Computed values

At the r²SCAN+rVV10 level, Y₂Se₃ in Immm shows a hydrogenic donor binding energy of 40.8 meV, an effective donor Bohr radius a_D of 12.0 Å and a static permittivity ε_s in the screened Coulomb potential of a point charge of 14.4.
When Sr3MgSi2O8 (P21/c) is measured, the volume is 12.78 Å³/atom (diffraction). At the r2SCAN level, Sr₃MgSi₂O₈ in C2/c shows a mean atomic volume of 13 Å3/atom.
At the PBEsol level, Y₄Pt₂BrCl in P4/mmm shows a mean atomic volume of 23 Å3/atom.
According to HSE06, FeNbO₄ in Cc has a largest atom-resolved magnetic moment of 4.02 Bohr magnetons, a magnetization of 0.00 T and a ferromagnetic stabilization energy relative to the lowest competing magnetic order of -80 meV per magnetic atom.
Experiment gives BaNb2O6 (C2221) a band gap of 3.77 eV (powder, diffuse reflectance). According to HSE06, BaNb₂O₆ in P4 has a theoretical E_g of 3.9 eV.
At the r2SCAN level, CsPdCu4AuP2 in P4/mmm shows a bulk modulus of 51 GPa.
At the HSE06 level, DyIn₃O₆ in Ia3̄ (remark: 4f levels left out) shows a theoretical E_g of 3.2 eV.
At the r2SCAN level, Hf3Hg2C2 in R-3m shows a bulk modulus of 141 GPa.
At the r²SCAN+D4 level, BiSbO₃ in Pnma (remark: with spin-orbit coupling) shows an energy relative to competing phases of 62 meV/atom.
At the r2SCAN level, CdInO₂ (011̄8) in R3̄m (remark: perhaps lowered by a distortion) shows a surface energy γ of 0.0 J/m2.
According to r²SCAN+U, Gd₇Cu₁₆TaO₃₂ in P2 has a crystal density of 7.60 g/cm^3 and an energy relative to competing phases of 31 meV/atom.
According to r2SCAN, Ta₃₆InSi₁₇C₁₈ (100) in Cm has a surface energy γ of 1.9 J/m2.